DFT results

AM05 gives Ca2HfMoO6 (Fm-3m) (remark: doubtful: it includes the strain energy of another functional's geometry) a ΔHf of -2.68 eV per atom.
In the lab, CdTiO3 (Pnma) shows a band gap of 2.8 eV (powder, diffuse reflectance). LDA gives orthorhombic CdTiO3 (Pnma) a calculated smallest direct gap of 2.137 eV.
GGA-PBEsol gives PbLaFeSnO6 (Pc) (remark: not the ground state) an effective mass of electrons of 1.51 m_0.
HSE predicts that TaAl5 (R32) has a ΔHf of -0.24 eV per atom.